Q: What does HSE06 give for Rb3K3Zn4Sn3Se13 (space group R3m)?
A: The calculated electronic band gap is 2.34 eV.
As measured, Rb3K3Zn4Sn3Se13 (trigonal) has a band gap of 2.6 eV (single crystal).

Q: What does r2SCAN give for the (211) surface of Heusler ScCu<sub>2</sub>In (space group Fm-3m)?
A: The work function Φ is 3.91 eV.

Task: estimate the r2SCAN+rVV10, against HSE06's band edges result for a Ge self-interstitial in monoclinic GeP.
Answer: donor energy level below the bottom of the conduction band 0.89 eV and deepest defect transition level, from the nearer of the VBM and CBM 0.22 eV

Q: What does an estimate of Ce³⁺'s light (PBEsol ΔSCF and a learned potential's force constants) give for Na<sub>3</sub>GdI<sub>6</sub> (space group P2<sub>1</sub>/c)?
A: The estimated Stokes shift of the Ce³⁺ emission is 0.13 eV and the predicted full width at half maximum of each of the two Ce³⁺ emission sub-bands at 300 K is 139 meV.

Task: estimate the PBEsol result for a neutral C vacancy in alpha-Ti<sub>3</sub>AlC<sub>2</sub> (C-rich).
Answer: defect formation enthalpy ΔH<sub>f</sub> 2.57 eV

Task: estimate the r2SCAN+U result for spinel CoRh<sub>2</sub>O<sub>4</sub>.
Answer: magnetization M 0.00 μ_B/atom

Task: estimate the r2SCAN result for MnIrSi (space group Pnma).
Answer: calculated electronic band gap 0.00 eV

Q: What does r2SCAN give for Hf3Zr6O (space group Cmc21)?
A: The bulk modulus B is 114 GPa.

Q: What does the study of adsorption in HSE06+D4 (starting from r2SCAN+rVV10's structures) give for the (110) surface of chalcopyrite ZnSiAs<sub>2</sub>?
A: The hydrogen adsorption energy E<sub>ads</sub> at the HSE06-D4 level is -0.07 eV.

Task: estimate the rev-vdW-DF2 result for TiS3 (space group P21/m).
Answer: mass density 3.25 g/cc and E<sub>hull</sub> (compound itself excluded from the hull) -40 meV atom⁻¹
When it is measured, the density is 3.25 g/cm³ (x-ray).

Q: What does r2SCAN+DMFT at 600 K with a fixed double counting give for L10 MnAl (double counting: fixed, kelvin: 600, wavelength: 633)?
A: The energy gap of the paramagnetic phase in the DMFT optical-response calculation is 0.0 eV and the reflectivity at 633 nm (DMFT) is 52 %.

Task: estimate the r2SCAN+rVV10 result for La4Pd3Sn (space group Pmm2).
Answer: volume 27.0 Å^3/atom